DFT results

## intermetallic YTi2Ga4 (I4/mmm, no. 139)
r2SCAN+rVV10 results
bulk elastic modulus: 105 GPa

## strontium copper phosphide (Sr2Cu6P5) (I4/mmm, no. 139)
r²SCAN results
formation energy per atom: -0.53 eV/atom

## barium nickel tungsten oxide (Ba2NiWO6) (Fm-3m, no. 225), start: r²SCAN
G0W0@r2SCAN results
QP gap Eg from r2SCAN-based G0W0: 4.01 eV
smallest direct QP gap between same-spin bands from single-shot GW on r2SCAN: 4.02 eV
spin splitting of the conduction band edge (r2SCAN+G0W0): 0.00 eV
quasiparticle spin splitting of the VB edge in r²SCAN-based G_0W_0: 0.00 eV
measured: band gap = 3.2 eV (powder, UV-visible diffuse reflectance)

## Cu2HgSiTeS3 (Cm)
r²SCAN results
calculated density: 5.66 g/cm³
energy above the convex hull of competing phases: 91 meV atom⁻¹
atomisation energy per atom: 3.38 eV/atom

## Ru2B3 (P63/mmc), (10-12) surface
r²SCAN results
workfunction: 4.87 eV

## NbBaO2N(100) surface (P4/mmm, no. 123)
r2SCAN+rVV10 results
remark: perhaps lowered by a distortion
surface energy γ: 1.35 J m-2

## calcite-type InBO3
r2SCAN, Reuss's bound at 300 K results
bulk modulus in the Reuss approximation at room temperature from the r2SCAN meta-GGA: 161.1 GPa
measured: bulk modulus = 158 GPa (synchrotron powder XRD in a diamond anvil cell at room temperature)

## magnesium zinc telluride (MgZn2Te3) (Cc, no. 9)
vdW-DF3-opt2 results
net magnetization: 0.00 Bohr magnetons per atom

## Mn16GeSi15O48 (P1)
PBE0 results
remark: the magnetic order is undecided
net magnetization: 0.00 Bohr magnetons per atom

## lithium nickel oxide (LiNi9O10) (P-1, no. 2), neutral oxygen monovacancy
r²SCAN results
change in total cell magnetization due to one vacancy: 2.09 Bohr magnetons

## Re3Se4Cl (P-1), gap: G0W0, wavelength: 589, thickness: 500
an independent-particle absorption spectrum (r2SCAN+rVV10, shifted to G0W0's gap) results
computed absorption onset relative to the band gap: 0.19 eV
n at 589 nm: 4.03
birefringence (λ = 589 nm): 0.754

## yttrium copper telluride (YCu3Te3) (R-3, no. 148)
derived from a search for surface states (r2SCAN+rVV10) results
remark: may differ on a face or cut of like energy
semi-local surface gap normalised to the bulk value, Eg,surf/Eg,bulk: 76 %

## copper manganese thorium oxide (Cu3Mn4ThO12) (Im-3, no. 204)
r²SCAN results
formation energy per atom: -2.00 eV/atom

## HfZrOs2 (Fm-3m)
r²SCAN results
calculated density: 15.60 g/cm³
energy above the convex hull of competing phases: 2 meV atom⁻¹
atomisation energy per atom: 7.77 eV/atom
N(EF): 0.14 per eV per atom

## Zr3Ge (P42/n), (101) surface
r2SCAN+rVV10 results
surface energy γ: 2.03 J m-2

## Sc4Pd3In (Im-3m), neutral In vacancy, In-rich
r²SCAN results
formation energy: 0.96 eV